formula, symmetry, case, theory, volume [Å³/atom], lab value
aluminum antimonide (AlSb), #136, under uniaxial strain of -0.5% in the [110] direction, SCAN+rVV10, 30.7, unstrained AlSb (F-43m): volume = 28.86 Å³/atom (diffraction)
LaMo5, P4/mmm, -, rev-vdW-DF2, 18.2, -
Be4 Cd1 S2 Se3, #44, under uniaxial strain of -3% in the [010] direction, DFT (LDA), 16.9, -
In7PAs6, R3m, +2% uniaxial strain along [11-20], DFT-HSE06, 28.3, -
Br3 Cl1 Li2 Zn1, #8, -, SG4, 26.3, -
Cs1 Rb1 Te1, #129, (001)-plane biaxial strain: +3%, PET-MAD-S 1.6 (machine-learned potential), 57.5, -
Ca1 Cl2 Cs2 I2, #139, under uniaxial strain of +3% in the [100] direction, r2SCAN+D3(BJ)-ATM+SOC, 41.0, -
germanium monosulfide (GeS), #63, -, rVV10, 24.8, GeS (Pnma): volume = 20.54 Å³/atom (diffraction)
Al2 C1 N1 O1 Y1, #166, -, DFT (LDA), 11.9, -
Ag1 Bi1 Cd1, #186, -, DFT-r2SCAN, 25.6, -
Nb4 Pt1, #69, -, vdW-DF2, 18.8, -
ordered Sc0.5Al0.5N, #31, -, DFT-r2SCAN, 12.3, -
O1 V2, #164, -, DFT (LDA), 10.0, -
Al1 Ga2 In2 Sb5, #160, -, DFT-r2SCAN, 31.5, -
A15 V3Pt, -, (001)-plane biaxial strain: +1.6%, DFT-HSE06, 13.8, unstrained V3Pt (Pm-3n): volume = 13.89 Å³/atom (diffraction)
Hf1 Pt1 S8 Sn2, #12, (100)-plane biaxial strain: +1.5%, BEEF-vdW, 23.9, -
Cd1 S2 Sn1, #166, -, DFT-r2SCAN, 22.4, -
Ba2 O7 Sb2, #74, -, SevenNet-l3i5 (machine-learned potential), 15.4, -
InGa2P2As, P1, -, PET-OMAD-S+D3(BJ) (machine-learned potential), 21.9, -
F2 Pt1 Te1, #11, -, r2SCAN+rVV10+SOC, 17.2, -
Mo5 Ta1, #65, (001)-plane biaxial strain: -1%, PET-OMAD-S (machine-learned potential), 15.5, -
Cd1 Se4 Sn1 Zn1, #82, -, MACE-MPA-0 (machine-learned potential), 28.7, -
Fr1 Sc1 Se2, #166, -, MS0, 30.4, -
B1 Ga3 N4, #215, -, r2SCAN+D3(BJ), 9.9, -
AcGaF6, R-3m, at 4 GPa, DFT-r2SCAN, 12.4, -
In3 P1 S1 Te1, #156, -, rev-vdW-DF2, 24.3, -
Cl8 Hg2 Pd1 Rb2, #12, -, r2SCAN+D3(BJ)-ATM, 27.5, volume = 27.85 Å³/atom (diffraction)
B3PAsSb, P3m1, at 2 GPa, DFT-PBEsol, 14.1, -
wurtzite indium(III) arsenide, -, under uniaxial strain of +1% in the [11-20] direction, GFN1-xTB (tight binding), 28.2, unstrained InAs (F-43m): volume = 27.79 Å³/atom (diffraction)
GaAlBiSb, Cc, -, DFT-r2SCAN, 30.6, -
molybdenum diarsenide (MoAs2), #227, -, DFT-r2SCAN, 52.0, MoAs2 (C2): volume = 16.77 Å³/atom (diffraction)
Pt1 Ru1, #221, -, TM, 14.6, -